With GGA-PBEsol, we obtain for RhCoP (100) (No. 129) (19.2 Å slab) a workfunction of 5.05 eV.
With HSE06 hybrid DFT, we obtain for the (10-10) surface of ZrPo (P63/mmc) (16.3 Å film) a workfunction of 3.57 eV.
Calculations on PdAuIn2 (10-10) (No. 164) (7.3 Å slab) with BLYP yield a workfunction of 3.44 eV.
With HISS, we obtain for the (010) surface of In3GaP3Sb (Amm2) (8.4 Å film) an EA of 3.94 eV.
Calculations on Ga2Sn2Bi (100) (No. 127) (8.6 Å slab) with r2SCAN meta-GGA yield a workfunction of 4.26 eV.
In experiments on SmScO3 (Pnma), the optical gap is 5.55 eV (from extrapolating the direct absorption edge, at an unstated temperature, by spectroscopic ellipsometry, on a film). Calculations on perovskite samarium scandate with HLE16 yield a calculated bandgap energy of 0.00 eV.
With HISS, we obtain for TaNiGa (10-10) (No. 189) (10.9 Å slab) an average DOS within approximately ±0.2 eV of the Fermi level of 0.602 states/eV per atom.
With GGA-PBEsol, we obtain for IrCo2Ga (110) (No. 216) (6.2 Å slab) a surface energy per unit area of 2.07 J/m².
Calculations on Lu2TlF7 (100) (No. 65) (13.7 Å slab) with HSE06 hybrid DFT yield a VBM depth below vacuum of 8.56 eV.
Calculations on a neutral Sn vacancy in UNi2Sn (Fm-3m) (32-atom cell) with r2SCAN meta-GGA yield an average DOS within approximately ±0.4 eV of the Fermi level of 1.078 states/eV per atom, a spin polarisation near the Fermi level of 50.16 %, a total spin moment per cell of 15.71 μB and a maximum site-projected spin moment of 1.977 μB.
With r2SCAN meta-GGA, we obtain for the (010) surface of La5RuSn2 (Pbam) (12.5 Å film) a calculated bandgap energy of 0.00 eV.
Calculations on Re3CdGe2 (P6/mmm) with HSE06 hybrid DFT yield a calculated bandgap energy of 0.00 eV.